Calculated properties

monoclinic ScSbSe2Te in Cm, no. 8, nanosheet, 1 ML; DFT-LDA; orientationally averaged effective hole mass (harmonic average) 0.476 m_0
skutterudite Pt4BaGe12, silver replacing platinum, substitution level 1/8; HSE; substitutional energy 2.06 eV
tetragonal ZnLa8 in I4/mmm, no. 139, (110)-oriented surface, 22.6-Å-thick slab; HSEsol (remark: doubtful: it includes the strain energy of another functional's geometry); γ_surf 0.73 J m-2
tetragonal Pd2Ca4N in I4/mmm, no. 139, phosphorus replacing nitrogen, substitution level 1/5; r2SCAN+rVV10; substitutional energy 1.34 eV
orthorhombic AlIn2Sc3N6 in Pmm2, no. 25, neutral aluminum antisite on the indium site (site 2 of 2), 48-atom supercell, referenced to the pure elements; SevenNet-l3i5 (machine-learned potential); E_form -2.28 eV
orthorhombic VTaGe in Imma, no. 74; PET-OMat-S (machine-learned potential); mean atomic volume 15.3 A^3/atom
CoNi3 in P4/mmm; GGA-PBEsol; net spin moment 0.88 Bohr magnetons per atom; vs expt.: CoNi3 (alloy, Fm-3m): saturation moment per atom = 0.9625 μB (magnetic induction)
tetragonal Pt4BaSi4 in I4/m, no. 87, (100)-oriented surface, 16.9-Å-thick slab; GGA-PBEsol; workfunction 4.27 eV
cubic SnOsNbLi in F-43m, no. 216, (110)-oriented surface, 13.4-Å-thick slab; rev-vdW-DF2 (remark: doubtful: it includes the strain energy of another functional's geometry); γ_surf 2.03 J m-2
hexagonal GaMn3Hf2 in P6_3/mmc, no. 194; SevenNet-l3i5 (machine-learned potential); heat of formation -0.33 eV/atom
rhombohedral NiBaGe2 in R-3m, no. 166, (11-20)-oriented surface, 6.1-Å-thick slab; r²SCAN; γ_surf 0.70 J m-2
tetragonal Bi2Cu2O2SSe in P4mm, no. 99; SOGGA; orientationally averaged effective hole mass (harmonic average) 0.562 m_0
monoclinic TaInO4 in C2/m, no. 12, (001)-oriented surface, 6.6-Å-thick slab; r2SCAN+D3(BJ); computed band gap 2.60 eV
Zr4RuPd in P4/mmm, neutral Pd-on-Ru antisite, 24-atom cell; GGA-PBEsol; density of states N(E) averaged over approximately E_F ± 0.4 eV 0.790 states/eV per atom
rhombohedral Al2S3 in R-3, no. 148, germanium replacing aluminum (site 2 of 3), substitution level 1/16; GGA-PBEsol; substitutional energy 2.78 eV
trigonal Sn2ZrSe6 in P-3m1, no. 164, neutral tin antisite on the zirconium site, 36-atom supercell; r2SCAN+rVV10; computed energy gap between occupied and unoccupied states 0.000 eV
tetragonal ZrNiGeAs in P4/nmm, no. 129; MACE-MPA-0 (machine-learned potential); G_Hill 80.14 GPa; Young's modulus E in the Hill approximation 201.5 GPa; elastic modulus C11 238.0 GPa; elastic modulus C12 99.03 GPa; elastic modulus C13 101.8 GPa; elastic modulus C33 176.1 GPa
rhombohedral SnGaRu2Sc4 in R-3m, no. 166; r2SCAN+SOC; density of states N(E) averaged over approximately E_F ± 0.4 eV 0.474 states/eV per atom
orthorhombic Au2CsP in Cmcm, no. 63; HSE; computed band gap 1.66 eV
Mg2Hf2Pt3 in R3m, Ag substituting for Mg (13-fold site), 1 in 8; r²SCAN; substitutional energy 1.25 eV
K2ZrTaO6 in Fm-3m, neutral Zr interstitial, 40-atom cell, from the pure elements; SevenNet-l3i5 (machine-learned potential); E_form -6.96 eV
orthorhombic Zn7NaO8 in Fmm2, no. 42, near pair; r²SCAN (remark: doubtful); energy change ΔE on forming the pair from isolated defects 0.210 eV
orthorhombic CdAg2Cu3 in Cmmm, no. 65; r²SCAN; density of states N(E) averaged over approximately E_F ± 0.4 eV 0.274 states/eV per atom
Y5Ru4Ga in P4/mmm, (101) surface, 13.3 Å film; r²SCAN; γ_surf 1.78 J m-2
hexagonal Ga6Pd5NiHf6 in P-6, no. 174, intermediate defect pair; r²SCAN; shortest Ni–Ni distance 3.872 Å
tetragonal Rh2NpGe2 in I4/mmm, no. 139, (100)-oriented surface, 6.1-Å-thick slab; GGA-PBEsol; density of states N(E) averaged over approximately E_F ± 0.2 eV 1.904 states/eV per atom; spin polarization around the Fermi energy 72.52 %; largest local magnetic moment (spin contribution) 3.887 Bohr magnetons
rhombohedral ordered Mg0.5Hg0.5I in R-3m, no. 166, (11-20)-oriented surface, 12.3-Å-thick slab; DFT-LDA (remark: doubtful: it includes the strain energy of another functional's geometry); γ_surf 0.12 J m-2
rhombohedral BiAsSe3 in R3m, no. 160, nanosheet, number of layers: 3; HISS; computed smallest valence-to-conduction band gap at the same k-point 1.012 eV
rhombohedral IrLi8O6 in R-3, no. 148, lead replacing lithium (4-fold site), 6.25% Pb-doped; r²SCAN; density of states N(E) averaged over approximately E_F ± 0.4 eV 0.163 states/eV per atom; spin polarization around the Fermi energy -36.79 %; total spin magnetic moment of the cell 1 Bohr magnetons; largest local magnetic moment (spin contribution) 0.548 Bohr magnetons
Mo5WSi2 in P-4m2; r²SCAN; heat of formation -0.29 eV/atom
FeSi, (110) film, about 14 Å thick; TASK; density of states N(E) averaged over approximately E_F ± 0.2 eV 0.264 states/eV per atom
tetragonal TiYMg6 in P4/mmm, no. 123, neutral titanium antisite on the yttrium site, 32-atom supercell, referenced to the pure elements; GGA-PBEsol; E_form 1.04 eV